Q: What does rev-vdW-DF2 give for MoSnSe$_4$ (No. 10)?
A: The calculated E$_{gap}$ is 0.0 eV.

Q: What does HSEsol give for LuScNb2Si2 (Ima2)?
A: The calculated E$_{gap}$ is 0.0 eV.

Q: What does MS-B86bl give for RhPt4Ag3 (P3m1)?
A: The calculated E$_{gap}$ is 0.0 eV.

Task: estimate the GFN1-xTB (tight binding) result for hexagonal diamond silicon.
Answer: calculated E$_{gap}$ 0.5 eV
In the lab, it shows a band gap of 1.2 eV (4-layer polytype, optical transmission).

Task: estimate the B3LYP result for AuAg$_3$O$_6$ (No. 1).
Answer: calculated E$_{gap}$ 2.0 eV

Task: estimate the HSE06 result for AlGa$_4$InP$_6$ (No. 25) (+2% uniaxial deformation along [001]).
Answer: calculated E$_{gap}$ 2.1 eV

Task: estimate the LDA (VWN) result for IrMnTiGe (No. 216) (remark: doubtful: the gap is so narrow that the bands may be crossed or inverted).
Answer: calculated E$_{gap}$ 0.1 eV

Task: estimate the r2SCAN result for In$_8$Co (No. 189) (under biaxial strain of +1.5% in the (0001) plane, other dimensions fixed).
Answer: calculated E$_{gap}$ 0.0 eV